DFT results

With DFT (r2SCAN), we obtain for orthorhombic Cu2Bi2Ba4O9 (Pmmm) (remark: the magnetic order is undecided) a net magnetization of 0.00 μB per atom. Calculations on alpha-ErLiO2 with DFT-PBE yield a ΔHf of -2.96 eV per atom. With DFT (r2SCAN), we obtain for phenakite-type GaLiSiO4 a r2SCAN electronic dielectric constant of 2.68. Calculations on orthorhombic RhPS (Pca2_1) with hybrid DFT (HSE06) yield a computed band gap Eg of 2.20 eV. Calculations on rhombohedral GdNa3Cl6 (R-3) with DFT-PBE yield a volume of 28.5 Å³ per atom. With r²SCAN0, we obtain for monoclinic RbB2F7 (C2) a volume of 15.8 Å³ per atom. Calculations on tetragonal KCaO8 (I-4c2) (compare: mixture) with LDA against the same mixture yield a formation energy with respect to competing phases (LDA) of 144 meV/atom. Calculations on NdAsS (C2/m) with DFT-PBE yield a volume of 22.9 Å³ per atom. With DFT (r2SCAN), we obtain for cubic ZnNi7 (Fm-3m) a computed band gap Eg of 0.00 eV. Calculations on rhombohedral Ti7C4O6 (R-3m) with r²SCAN+rVV10 yield a calculated density of 4.29 g/cm3, an energy above the convex hull of competing phases of 151 meV/atom, a crystal binding energy relative to isolated atoms of 6.98 eV per atom and a N(EF) of 0.05 per eV per atom. Calculations on β-Cu2P2O7 (C2/m) (compare: mixture) with DFT (LDA) yield a LDA equilibrium volume of 10.62 Å³ per atom, an energy of formation ΔEf (DFT-LDA) of -1.868 eV per atom and a highest LDA on-site magnetic moment of 0.56 μ_B. When it is measured, the volume is 10.91 Å³/atom (diffraction). With DFT (r2SCAN), we obtain for triclinic Pd4As2Se7 (P1) a ΔHf of -0.29 eV per atom. With a learned potential (on structures that it relaxed and DFT didn't), we obtain for tetragonal GaAgSiSe4 (I-4) (ion: Ag, by: vacancy, directions: 1) a vacancy-mediated Ag migration barrier (MLIP) of 0.48 eV. Calculations on monoclinic Ca(HSO4)2·H2O (C2/c) with r²SCAN+rVV10 yield a net magnetization of 0.00 μB per atom. Calculations on tetragonal CuTlS (P4/nmm) (element: Cu) with r²SCAN+rVV10, harmonic yield a softest optical mode frequency at the Γ point (r2SCAN, negative for an unstable mode) of 34 cm⁻¹, a r2SCAN maximum zone-center phonon frequency without the nonanalytic correction of 274 cm⁻¹, a r2SCAN frequency of the softest cell-doubling mode (imaginary shown as negative) of 19 cm⁻¹, a wavenumber of the largest imaginary mode at the r²SCAN level (written as negative, 0 if absent) of 0 cm⁻¹, a maximum phonon energy ħω_max (r²SCAN) of 274 cm⁻¹ and a ⟨ωph⟩ (r2SCAN) of 112 cm⁻¹. With a study of an altermagnet's splitting in HSE06 (with r²SCAN+U+rVV10's k-mesh correction), we obtain for tetragonal Co2PO4F (I4_1/amd) a HSE06 mean altermagnetic band splitting of 0.092 eV.